Calculated properties

- ClLaTe (P63mc): PET-MAD-S 1.6+D3(BJ) (machine-learned potential) (remark: without LO-TO splitting) highest phonon wavenumber at q = 0 (without LO–TO splitting) 182 cm-1
- ordered Al0.75In0.25As (P-43m), keeping the InGa3As4 lattice: GFN1-xTB (tight binding) (remark: without LO-TO splitting) highest phonon wavenumber at q = 0 (without LO–TO splitting) 314 cm-1
- Ga3AlP4 (Amm2): DFT (PBEsol) (remark: without LO-TO splitting) highest phonon wavenumber at q = 0 (without LO–TO splitting) 438 cm-1
- FeSi-type RuSi (P213), +1.5% uniaxial strain along [111]: PET-OMat-S (machine-learned potential) (remark: without LO-TO splitting) highest phonon wavenumber at q = 0 (without LO–TO splitting) 431 cm-1
- 1T-HfSe2 (P-3m1), -4.5% biaxial strain in the (0001) plane: optB86b-vdW (remark: without LO-TO splitting) highest phonon wavenumber at q = 0 (without LO–TO splitting) 233 cm-1
- wurtzite AsIn (P63mc), biaxial ε∥ = +1%, (0001) plane: DFT (PBE) (remark: without LO-TO splitting) highest phonon wavenumber at q = 0 (without LO–TO splitting) 195 cm-1 [experiment: AsIn (P63mc): highest zone-centre phonon 217.2 cm⁻¹ (nanostructure, 78 K, Raman scattering)]
- rock-salt AsGa: revPBE+D3(BJ) (remark: without LO-TO splitting) highest phonon wavenumber at q = 0 (without LO–TO splitting) 145 cm-1 [experiment: AsGa (F-43m): highest zone-centre phonon 267.5 cm⁻¹ (zone-centre TO phonon)]
- CuLaOSe (P4/nmm): r2SCAN meta-GGA (remark: without LO-TO splitting) highest phonon wavenumber at q = 0 (without LO–TO splitting) 445 cm-1
- Cu2NiSn (Amm2): SevenNet-0 (machine-learned potential) (remark: without LO-TO splitting) highest phonon wavenumber at q = 0 (without LO–TO splitting) 227 cm-1
- S2Se2SnTi (P3m1), biaxial ε∥ = -1%, (0001) plane: rVV10 (remark: without LO-TO splitting) highest phonon wavenumber at q = 0 (without LO–TO splitting) 322 cm-1
- GaIn3Se2Te2 (F222): PET-MAD-S 1.6 (machine-learned potential) (remark: without LO-TO splitting) highest phonon wavenumber at q = 0 (without LO–TO splitting) 214 cm-1
- ordered Cs0.5K0.5I (P-3m1): DFT (PBEsol) (remark: without LO-TO splitting) highest phonon wavenumber at q = 0 (without LO–TO splitting) 118 cm-1
- AgHf2 (I4/mmm): SevenNet-l3i5 (machine-learned potential) (remark: without LO-TO splitting) highest phonon wavenumber at q = 0 (without LO–TO splitting) 147 cm-1
- V4C2AsCl (P-6m2): SevenNet-0 (machine-learned potential) (remark: without LO-TO splitting) highest phonon wavenumber at q = 0 (without LO–TO splitting) 554 cm-1
- Rh2S3 (R-3c), at 1.5 GPa: r2SCAN meta-GGA (remark: without LO-TO splitting) highest phonon wavenumber at q = 0 (without LO–TO splitting) 427 cm-1
- NZr (F-43m): SevenNet-0 (machine-learned potential) (remark: without LO-TO splitting) highest phonon wavenumber at q = 0 (without LO–TO splitting) 278 cm-1